Simulation summary

In4GaSb2As3 [Cm, monoclinic] by MACE-MPA-0+D3(BJ) (machine-learned potential) -> longitudinal speed of sound in a polycrystal 3.740 km/s, transverse speed of sound in a polycrystal 1.894 km/s, elastic Debye temperature 204.1 K
In4Sb3P [P-43m, cubic] by PET-OMAD-S (machine-learned potential) -> longitudinal speed of sound in a polycrystal 3.640 km/s, transverse speed of sound in a polycrystal 1.884 km/s, elastic Debye temperature 197.6 K
Al4As3P [P-43m, cubic] by GFN1-xTB (tight binding) -> longitudinal speed of sound in a polycrystal 5.580 km/s, transverse speed of sound in a polycrystal 2.948 km/s, elastic Debye temperature 352.6 K
Sn3SiGe8 [P31m, trigonal] by MACE-MPA-0 (machine-learned potential) -> longitudinal speed of sound in a polycrystal 4.494 km/s, transverse speed of sound in a polycrystal 2.464 km/s, elastic Debye temperature 276.3 K
Si (silicon) by DFT (LDA) -> longitudinal speed of sound in a polycrystal 8.786 km/s, transverse speed of sound in a polycrystal 5.206 km/s, elastic Debye temperature 633.6 K; vs lab value: longitudinal speed of sound 8490 m/s (typical value), transverse speed of sound 5.5 km/s, Debye temperature 649 K (0 K, from elastic constants)
beta-HgS [F-43m] by DFT (LDA) -> longitudinal speed of sound in a polycrystal 3.323 km/s, transverse speed of sound in a polycrystal 1.423 km/s, elastic Debye temperature 164.2 K; vs lab value: HgS (cinnabar, P3121): longitudinal speed of sound 2.4 km/s, transverse speed of sound 1.27 km/s; HgS (phase not stated): Debye temperature 152 K (calorimetric, extrapolated to 0 K)
InGaAl2As2Sb2 [Pm, monoclinic] by DFT-r2SCAN -> longitudinal speed of sound in a polycrystal 4.576 km/s, transverse speed of sound in a polycrystal 2.590 km/s, elastic Debye temperature 284.2 K
AlGa2PAs2 [P1, triclinic] by GFN1-xTB (tight binding) -> longitudinal speed of sound in a polycrystal 4.280 km/s, transverse speed of sound in a polycrystal 2.431 km/s, elastic Debye temperature 283.8 K
Sc4C3N [Pm-3m] by r²SCAN+D3(BJ) -> longitudinal speed of sound in a polycrystal 8.804 km/s, transverse speed of sound in a polycrystal 4.929 km/s, elastic Debye temperature 707.9 K
SnSi2Ge3 [Cmc21, orthorhombic] by PET-MAD-S 1.6 (machine-learned potential) -> longitudinal speed of sound in a polycrystal 5.219 km/s, transverse speed of sound in a polycrystal 3.071 km/s, elastic Debye temperature 353.7 K
rock-salt lithium chloride by PET-MAD-S 1.6 (machine-learned potential) -> longitudinal speed of sound in a polycrystal 5.600 km/s, transverse speed of sound in a polycrystal 3.308 km/s, elastic Debye temperature 426.3 K; vs lab value: longitudinal speed of sound 5.256 km/s (rock salt, 295 K, Hill average of single-crystal constants, ultrasonic pulse), transverse speed of sound 3.06 km/s (at 298 K), Debye temperature 429 K (from elastic constants, ultrasonic elastic constants at low temperature)
cubic SrSnO3 [Pm-3m] by RPBE+D3 -> longitudinal speed of sound in a polycrystal 6.413 km/s, transverse speed of sound in a polycrystal 3.751 km/s, elastic Debye temperature 513.0 K
In4GaAlN6 [Cm] by DFT-PBEsol -> longitudinal speed of sound in a polycrystal 6.209 km/s, transverse speed of sound in a polycrystal 3.312 km/s, elastic Debye temperature 459.8 K
ZrTi3Pd4Sn4 intermetallic [P-43m, cubic] by DFT-PBEsol -> longitudinal speed of sound in a polycrystal 5.074 km/s, transverse speed of sound in a polycrystal 2.620 km/s, elastic Debye temperature 323.6 K
Na4H3F [Pm-3m, cubic] by DFT-PBEsol -> longitudinal speed of sound in a polycrystal 5.784 km/s, transverse speed of sound in a polycrystal 3.556 km/s, elastic Debye temperature 493.3 K
SnCSi22 [P1] by MACE-MPA-0 (machine-learned potential) -> longitudinal speed of sound in a polycrystal 7.207 km/s, transverse speed of sound in a polycrystal 4.136 km/s, elastic Debye temperature 503.4 K
In2Ga3AlAs3P3 [Cm, monoclinic] by MACE-MPA-0 (machine-learned potential) -> longitudinal speed of sound in a polycrystal 5.008 km/s, transverse speed of sound in a polycrystal 2.708 km/s, elastic Debye temperature 311.7 K
RuRh2Al3 intermetallic [P-3m1, trigonal] by DFT-PBE -> longitudinal speed of sound in a polycrystal 6.697 km/s, transverse speed of sound in a polycrystal 3.836 km/s, elastic Debye temperature 533.4 K
In2Ga4P3As3 [Cm, monoclinic] by GFN1-xTB (tight binding) -> longitudinal speed of sound in a polycrystal 4.739 km/s, transverse speed of sound in a polycrystal 2.539 km/s, elastic Debye temperature 293.6 K
GaSb (gallium antimonide) by PET-OMAD-S (machine-learned potential) -> longitudinal speed of sound in a polycrystal 3.861 km/s, transverse speed of sound in a polycrystal 2.172 km/s, elastic Debye temperature 235.5 K; vs lab value: longitudinal speed of sound 4.26 km/s (298 K), transverse speed of sound 2.52 km/s, Debye temperature 267 K (sphalerite, 298 K)
Al5InP3As3 [Cm, monoclinic] by PET-OMat-S (machine-learned potential) -> longitudinal speed of sound in a polycrystal 6.032 km/s, transverse speed of sound in a polycrystal 3.421 km/s, elastic Debye temperature 398.0 K
TaAl12 intermetallic [Im-3, cubic] by DFT-PBE -> longitudinal speed of sound in a polycrystal 5.517 km/s, transverse speed of sound in a polycrystal 2.486 km/s, elastic Debye temperature 322.4 K
cubic perovskite CsHgCl3 by DFT-PBEsol (remark: doubtful) -> longitudinal speed of sound in a polycrystal 3.175 km/s, transverse speed of sound in a polycrystal 1.537 km/s, elastic Debye temperature 166.6 K
HfSnSi2O8 [I-4m2, tetragonal] by DFT-PBE -> longitudinal speed of sound in a polycrystal 7.319 km/s, transverse speed of sound in a polycrystal 3.947 km/s, elastic Debye temperature 589.5 K
Ga4Sb3P [P-43m, cubic] by DFT-PBEsol -> longitudinal speed of sound in a polycrystal 4.396 km/s, transverse speed of sound in a polycrystal 2.529 km/s, elastic Debye temperature 281.4 K
Mg2SiGeP4 [I-4] by DFT-PBEsol -> longitudinal speed of sound in a polycrystal 6.534 km/s, transverse speed of sound in a polycrystal 3.418 km/s, elastic Debye temperature 410.6 K
GeCSi10 [Cm] by GFN1-xTB (tight binding) -> longitudinal speed of sound in a polycrystal 7.727 km/s, transverse speed of sound in a polycrystal 4.315 km/s, elastic Debye temperature 524.8 K
GaAs (gallium(III) arsenide) by PET-OMat-S (machine-learned potential) -> longitudinal speed of sound in a polycrystal 4.674 km/s, transverse speed of sound in a polycrystal 2.762 km/s, elastic Debye temperature 316.6 K; vs lab value: longitudinal speed of sound 5.24 km/s, transverse speed of sound 3.35 km/s (300 K), Debye temperature 345 K (cubic, 300 K)
Cd2HfTiO6 (cadmium hafnium titanium oxide) [R3, rhombohedral] by DFT-PBEsol -> longitudinal speed of sound in a polycrystal 6.038 km/s, transverse speed of sound in a polycrystal 3.134 km/s, elastic Debye temperature 457.7 K
CuAg3Br4 [P-43m] by GFN1-xTB (tight binding) -> longitudinal speed of sound in a polycrystal 3.163 km/s, transverse speed of sound in a polycrystal 1.146 km/s, elastic Debye temperature 125.2 K
cubic BTO [Pm-3m, cubic] by rigid-ion Morse (force field) -> longitudinal speed of sound in a polycrystal 6.807 km/s, transverse speed of sound in a polycrystal 3.812 km/s, elastic Debye temperature 539.7 K; vs lab value: BaTiO3 (P4mm): longitudinal speed of sound 5.64 km/s, transverse speed of sound 2.9 km/s
Sc2AlInSi4O14 [C2, monoclinic] by DFT-PBEsol -> longitudinal speed of sound in a polycrystal 7.912 km/s, transverse speed of sound in a polycrystal 3.853 km/s, elastic Debye temperature 576.9 K